ZrWO5 (I4mm) was studied in PET-OMat-S (machine-learned potential), where its lowest optical phonon at the zone centre (negative if imaginary) equals -166.4 cm⁻¹.
Y2LiNaTe4 (Cm) was studied in HSE06@PBE, where its calculated band gap equals 1.59 eV.
Hf2Mo2CN (Cmmm) (+3% biaxial strain in the (010) plane, other dimensions held) was studied in MACE-MPA-0 (machine-learned potential), where its energy relative to the unstrained cell equals 41.51 meV/atom and its mean in-plane stress, positive in tension equals 14.62 GPa.
FeCoNa2F6 (C2/m) was studied in GGA-PBE, where its calculated band gap equals 0.00 eV.
Within GGA-PBEsol, α-cristobalite GeO2 (P41212) (+0.8% biaxial strain in the (110) plane) is found to have an energy relative to the unstrained cell of 0.026 meV/atom and a mean in-plane stress, positive in tension of 0.333 GPa.
NiS (Fm-3m) (+4.5% uniaxial strain along [111], other dimensions held) was studied in GGA-PBE (remark: doubtful), where its density of states within about 0.4 eV of the Fermi level equals 0.650 states/eV per atom, its largest spin moment on one atom equals 0.540 μB and its energy relative to the unstrained cell equals 11.54 meV/atom. When unstrained NiS (B8, P63/mmc) is measured, the ordered moment is 1.5 μB (for Ni, 0 K).
Within rev-vdW-DF2, WNbS2Se2 (P3m1) is found to have a formation energy of -0.89 eV/atom.
wurtzite InSb was studied in PET-OMat-S (machine-learned potential) (remark: without LO-TO splitting), where its highest zone-center phonon frequency equals 163 cm-1. As measured, InSb (zincblende, F-43m) has a highest zone-centre phonon of 179.6 cm⁻¹ (300 K, polarized micro-Raman).
Within GGA-PBE, SnGe2O6 (C2) (remark: doubtful) is found to have a hole mass (harmonic mean over directions) of 5.123 m_e.
Within GGA-PBEsol, In2BiYO6 (P-3m1) (+1.5% (0001) biaxial strain) is found to have a lattice constant a of 3.726 Å, a lattice constant c of 12.29 Å, a density of 7.009 g/cm³, a mean distance to the nearest neighbour of 2.157 Å, a shortest distance from In to its first shell of neighbours of 2.080 Å and a longest distance from In to its first shell of neighbours of 2.152 Å.
MgCdZnO3 (P3m1) was studied in GGA-PBE (remark: doubtful), where its hole mass (harmonic mean over directions) equals 1.086 m_e.
Within MACE-MPA-0 (machine-learned potential), Ca2STe (P-6m2) is found to have a volume of 34.6 Å³/atom.
S3MoO12 (R-3) was studied in GGA-PBE, where its calculated smallest direct gap equals 1.162 eV.
AuInP2O6 (C2) (with the lattice vectors of InAgP2O6) was studied in PBE+D3(BJ), where its mean distance to the nearest neighbour equals 1.724 Å and its mean distance from the Au site to its 6 nearest neighbours equals 2.602 Å.
Within GGA-PBE, ZrHfSi2O8 (I-4m2) (shear strain of +2.25% between the [110] and [001] directions) (remark: doubtful: the result may have an error that comes from the set-up or the analysis) is found to have a mean electron effective mass of 2.10 m_e.
Within HSE06@PBE, SnPbO2 (R3m) (-3% (0001) biaxial strain) is found to have a calculated smallest direct gap of 1.819 eV.